Calculated properties

Hf6CO2 (P-31m), (10-10) surface
functional: DFT-r2SCAN
work function: 3.2 eV

V2InC (P63/mmc)
functional: phonons alone in r²SCAN, at 300 K
mean free path of electrons at 300 K in r2SCAN: 5.4 nm

CuAl2-type FeGe2, (110) surface
functional: DFT-r2SCAN
surface energy: 1.1 J/m²

C15 Laves phase BaPd2
functional: DFT-r2SCAN
shear modulus: 27 GPa
Young's modulus: 72 GPa

Y6In2O (Fm-3m)
functional: r²SCAN+rVV10
remark: the magnetic order is undecided
largest atomic moment: 0.20 μB
magnetisation: 0.00 T
size of the spin polarisation at Fermi level: 0.00 %
lead of parallel spins over the best other order: -1 meV per magnetic atom

Pd3Ag2 (R-3m)
functional: DFT-r2SCAN
bulk modulus: 148 GPa

triclinic CoV2O6
functional: r²SCAN+U
remark: the magnetic order is undecided
largest atomic moment: 2.58 μB
magnetisation: 0.35 T
lead of parallel spins over the best other order: 0.0 meV per magnetic atom
experiment: saturation moment per atom = 0.3222 μB (powder, in a saturating field, 2 K, magnetisation isotherm); CoV2O6 (C2/m): ordered moment = 4.77 μB (for Co, including a large orbital part, at 4 K, by neutron diffraction, on a powder)

GeMoO4 (C2/m), (31-1) surface
functional: DFT-r2SCAN
surface energy: 1.1 J/m²